{"formula": "Cu₃Bi", "sg": "I4/mmm", "xc": "r²SCAN", "density of states within about 0.2 eV of the Fermi level [states/eV per atom]": 0.326, "mean Fermi velocity [10⁵ m/s]": 9.025}
{"formula": "Ca₂Au₂Cd₃", "sg": "C2/m", "xc": "r²SCAN", "energy of formation [eV/atom]": -0.6}
{"formula": "AlB2-type chromium diboride", "sg": "P6/mmm", "case": "+1% biaxial strain in the (0001) plane", "xc": "PBEsol", "strain normal to the (0001) plane [%]": -2.082}
{"formula": "barium metatitanate (BaTiO₃)", "sg": "P6₃/mmc", "expt.": "BaTiO3 (R3m): volume = 12.84 Å³/atom (diffraction)", "xc": "PET-OMAD-S (machine-learned potential)", "volume [Å³/atom]": 14}
{"formula": "Na2LiCu3Si6", "sg": "R32", "xc": "PBEsol", "energy of formation [eV/atom]": 0.2}
{"formula": "C₁₈H₁₀Cl₂O₂S₂", "sg": "P1̄", "case": "+1.5% uniaxial strain along [100], other dimensions held", "xc": "PET-OMAD-S+D3(BJ) (machine-learned potential)", "energy relative to the unstrained cell [meV/atom]": 0.101, "uniaxial stress, positive in tension [GPa]": 0.190}
{"formula": "HfSn₃TeS₇", "sg": "Pm", "xc": "LDA", "remark": "doubtful: it includes the strain energy of another functional's geometry", "energy of formation [eV/atom]": -0.8}
{"formula": "PbCd2Te3", "sg": "P3m1", "xc": "PBEsol0", "calculated band gap [eV]": 2.1}